{"compound": "In2Te3", "space_group": "Imm2, #44", "experiment": "In2Te3 (F-43m): volume 35.18 Å³/atom (diffraction)", "method": "r2SCANh", "cell volume per atom [Å³/atom]": 37}
{"compound": "K2CuNbS4", "space_group": "Fddd, #70", "system": "r2SCAN+rVV10 optimized structure", "method": "CAM-B3LYP", "theoretical smallest direct band-gap energy Eg,dir [eV]": 6.00}
{"compound": "rock-salt ScN", "experiment": "formation enthalpy -75 kcal/mol (298 K)", "method": "BLYP", "heat of formation [eV per atom]": -1.9}
{"compound": "wurtzite GaN", "space_group": "P63mc, #186", "system": "with r2SCAN cell and atomic positions", "experiment": "band gap 3.5 eV (bulk)", "method": "PBE0", "theoretical smallest direct band-gap energy Eg,dir [eV]": 3.88}